First-principles data

According to PBEsol, calcium hafnium iron oxide (Ca2HfFeO6) (space group Fm-3m, no. 225) has a magnetic moment of 0.20 μ_B/atom.
According to r2SCAN, Mg2Mn3S2Te3 (space group R3m) has an E_form of -0.92 eV/atom.
According to PET-MAD-S 1.6 (machine-learned potential), BaZnGa2Al (space group I-4m2) has a K0 of 51 GPa.
According to r2SCAN0, monoclinic Cu2SiS3 (under an applied pressure of 2.5 GPa) has a computed energy gap of 3.69 eV. Experiment gives Cu2SiS3 (Cc) at ambient pressure a band gap of 2.56 eV (powder).